Within vdW-DF-cx, BiSb3P4O4 [No. 1] is found to have a calculated direct gap Eg,dir of 0.980 eV. Within HSE06, cristobalite-type PNO [No. 24] (+1.6% uniaxial strain along [100], other dimensions held) is found to have a calculated direct gap Eg,dir of 7.240 eV. Within B3LYP, Al2GaN3 [No. 119] (+2.4% uniaxial strain along [100], other dimensions held) is found to have a calculated direct gap Eg,dir of 4.804 eV. When Al2GaN3 (alloy, P63mc) is measured, the band gap is 4.87 eV (film, optical transmittance and reflectance). FrBrCl [No. 12] (at 2 GPa) was studied in DD-r²SCANH, where its calculated direct gap Eg,dir equals 4.213 eV. CdInAlSe3Te [P1] was studied in optB86b-vdW, where its calculated direct gap Eg,dir equals 1.228 eV. Within HSE06, AuYSe2 [No. 166] (on the lattice of YAuS2) is found to have a calculated direct gap Eg,dir of 3.221 eV. Within r2SCAN, Al4PAs3 [Pmm2] (-1.5% uniaxial strain along [001]) is found to have a calculated direct gap Eg,dir of 1.670 eV. SiGe9 [I-4m2] (+1.6% uniaxial strain along [110]) was studied in HSE06, where its calculated direct gap Eg,dir equals 0.881 eV, its E_strain equals 1.982 meV/atom and its uniaxial stress σ (positive in tension) equals 1.762 GPa.